First-principles data

[HSE06] GeSi5 (P63mc), neutral V_Si defect (site 3 of 5), cell size N_atoms = 48 (remark: doubtful: the cell, or its vacuum, may be too small for this result): computed largest gap near EF = 0.791 eV, computed gap between the highest occupied and lowest unoccupied levels = 0.791 eV
[HISS] Sc3PdCu8 (P3m1), neutral V_Sc defect (next to 12 Cu, 3 Pd and 1 Sc), cell size N_atoms = 36: N(E) within ~0.4 eV of EF = 0.431 states/eV per atom
[MGGAC] Sr3Pd (Cmcm): N(E) within ~0.4 eV of EF = 0.733 states/eV per atom
[HSE06] Cu2HgSnSe4 (Pmn21), Bi substituting for Sn, 1 in 4: computed largest gap near EF = 0.491 eV, computed gap between the highest occupied and lowest unoccupied levels = 0.000 eV [expt.: undoped Cu2HgSnSe4 (stannite, I-42m): band gap = 0.17 eV (300 K, direct)]
[r²SCAN] ε-indium sulfide, Ag_In defect, 1 in every 16 substituted: net magnetic moment of the simulation cell (spin only) = 2 μ_B, largest local magnetic moment (spin contribution) = 0.377 μ_B
[HSEsol] ScCuSSe (C2/m), (001) facet, thickness t = 11.7 Å (remark: doubtful: it includes the strain energy of another functional's geometry): surface energy γ = 0.33 J m⁻²
[PBEsol] Zr2ZnIn (P4/mmm), neutral In-on-Zn antisite, 32-atom cell: N(E) within ~0.4 eV of EF = 0.779 states/eV per atom
[HISS] RbAu2PSe4 (I222), (010) surface, 16.0 Å film: electron affinity (EA) = 3.25 eV
[r²SCAN] Co2Pd3Ni (P1): computed band-gap energy = 0.00 eV
[r2SCAN+D3(BJ)] InAlSe3 (Cmc21): isotropic shear modulus μ (Hill approximation) = 16.04 GPa, Young's modulus (Voigt–Reuss–Hill average) = 41.70 GPa, isotropic Poisson ratio (VRH) = 0.300
[r2SCAN+D3(BJ)] ZrTe2 (P63mc), sheet, 3 layers (remark: doubtful: the result may have an error that comes from the set-up or the analysis): workfunction = 4.97 eV
[PBEsol] SrAg5 (F-43m), Y_Sr defect, 1 in every 4 substituted: substitution energy = -0.19 eV
[HSE12s] phenacite-type germanium nitride, Be_Ge defect, 1 in every 18 substituted: computed largest gap near EF = 1.879 eV, computed gap between the highest occupied and lowest unoccupied levels = 0.000 eV, net magnetic moment of the simulation cell (spin only) = 2 μ_B, largest local magnetic moment (spin contribution) = 0.660 μ_B
[r²SCAN] HfMoAs (P31m), Ge substituting for As (9-fold site), 1 in 9: substitution energy = 0.71 eV
[r2SCAN+D3(BJ)] orthorhombic perovskite zinc metagermanate, Mg_Ge defect, 1 in every 8 substituted: net magnetic moment of the simulation cell (spin only) = 2 μ_B, largest local magnetic moment (spin contribution) = 0.171 μ_B
[PBEsol] sulphotsumoite (Bi3Te2S), Cr_Bi defect (next to 3 Bi), 1 in every 18 substituted (remark: doubtful: the run may have ended in a false, metastable or unconverged electronic or spin state): net magnetic moment of the simulation cell (spin only) = 0.000 μ_B, largest local magnetic moment (spin contribution) = 0.000 μ_B
[rVV10] GaAlSeS (P-3m1), neutral V_S defect, 32-atom supercell, elemental reference states (remark: doubtful: the cell, or its vacuum, may be too small for this result): defect formation enthalpy ΔHf = 3.07 eV
[MACE-MPA-0 (machine-learned potential)] NbCo2Ga (Fm-3m): volume = 13.1 Å³ per atom [expt.: volume = 13.17 Å³/atom (diffraction)]
[HSE06+D3(BJ)] TaS2 (tantalum disulfide) (R-3m), Ga_Ta defect, 1 in every 8 substituted (remark: doubtful: it includes the strain energy of another functional's geometry): substitution energy = 2.23 eV
[PBEsol] SnGe6Si (I-4), Al_Ge defect (site 2 of 3), 1 in every 24 substituted: substitution energy = 0.35 eV
[PBEsol] ScPt5P (P4/mmm), neutral Sc-on-Pt antisite (11-fold site), 28-atom cell, from the pure elements: defect formation enthalpy ΔHf = -0.35 eV
[HSE06] La2Pd2Au3 (C2/m), (001) facet, thickness t = 13.4 Å: workfunction = 4.28 eV
[PBEsol] CaMg4La5 (P4/mmm): volume = 31.4 Å³ per atom
[r²SCAN] BaAgCuS2 (Cmme): ΔHf = -1.09 eV/atom
[TASK] KErS2 (R-3m): largest local magnetic moment (spin contribution) = 2.773 μ_B
[TASK] La3Y2LuO9 (P3m1), N_O defect (next to 2 La, 1 Lu and 1 Y), 11.1% N substitution: net magnetic moment of the simulation cell (spin only) = 1 μ_B
[SOGGA11] Sr2Cu7AgAs4 (Cc), well-separated dopants (remark: doubtful: it includes the strain energy of another functional's geometry): pair interaction energy (negative = attractive) = 0.025 eV
[OFR2] RhPt (I41/amd), (110) surface, 6.8 Å film: workfunction = 4.72 eV
[TM] NbW3S4Se4 (P-6m2), neutral V_S defect (next to 3 W), cell size N_atoms = 36: N(E) within ~0.4 eV of EF = 0.276 states/eV per atom
[HSE06] Ti2NbIn (P4/mmm), (110) facet, thickness t = 4.7 Å: N(E) within ~0.2 eV of EF = 0.851 states/eV per atom
[PBEsol+U] Mg26MnSe27 (F-43m): largest local magnetic moment (spin contribution) = 4.556 μ_B
[WC] Cu4SnSiSe2Te4 (Cm): N(E) within ~0.4 eV of EF = 0.283 states/eV per atom